First-principles data

r²SCAN predicts that LaRhSb2 (P4/nmm) has a lattice constant a of 4.413 Å, a lattice constant c of 10.41 Å, a density of 7.949 g/cm³, a mean distance to the nearest neighbour of 2.933 Å and a shortest distance between two atoms of 2.637 Å.

MEAM (force field) predicts that Co3Ni5 (Cmmm) has a bulk modulus of 201 GPa.

PBEsol predicts that MgAl2Se2Te2 (C2) has a bulk modulus of 33 GPa.

vdW-DF3-opt1 gives substitutional In on the Pd site (InPd) (5-fold site) in Y2Pd3PtGe4 (C222) (1 in 9) a density of states within about 0.4 eV of the Fermi level of 0.498 states/eV per atom.

HSE06+D3(BJ) predicts that a free-standing 2D crystal of orthorhombic silicon diphosphide (Pnma) (2 layers) has a computed band gap of 2.05 eV. Experiment gives bulk SiP2 (Pnma) an optical gap of 2.06 eV (5.5 K, A-exciton photoluminescence).

PBEsol predicts that Li2MgCd3Sc2Te8 (C2) has a density of 4.637 g/cm³, a mean distance to the nearest neighbour of 2.764 Å, a lattice constant a of 9.127 Å, a lattice constant b of 12.78 Å, a lattice constant c of 9.129 Å and a β of the conventional cell of 90.00 °.

r²SCAN predicts that substitutional Li on the Mg site (LiMg) (site 2 of 5) in Mg15Bi (P-6m2) (1 in 30) has a lattice constant a of 6.381 Å, a lattice constant c of 10.32 Å, a mean distance from the doped site to its 12 nearest neighbours of 3.166 Å and a change in volume per atom of -0.433 %.

BEEF-vdW predicts that Zr4InN3 (P63/mmc) has a density of states within about 0.4 eV of the Fermi level of 0.291 states/eV per atom.

PBEsol predicts that ordered Sn0.125Ge0.25Si0.625 (P-42m) has a shear modulus (Hill average) of 50.78 GPa, a Young's modulus (Hill average) of 125.1 GPa, an elastic constant C11 of 128.3 GPa, an elastic constant C12 of 52.22 GPa, an elastic constant C13 of 52.57 GPa and an elastic constant C33 of 128.8 GPa.

PET-OMAD-S (machine-learned potential) gives MgAu4CuAl2 (10-10) (R-3m) (3.9 Å film) a surface energy of 1.13 J/m².

r²SCAN predicts that neutral Si on the Al site (SiAl) in SrAlSiN3 (P21) (48-atom cell, from the pure elements) has a formation energy of 3.12 eV.

PBEsol gives a (11-20) thin film of Sc2InS (about 9 Å thick (on the ordered crystal's own axes)) a lattice constant a of 6.075 Å, a lattice constant b of 7.889 Å, a mean distance to the nearest neighbour of 2.585 Å and a height between the outermost atoms of 7.474 Å.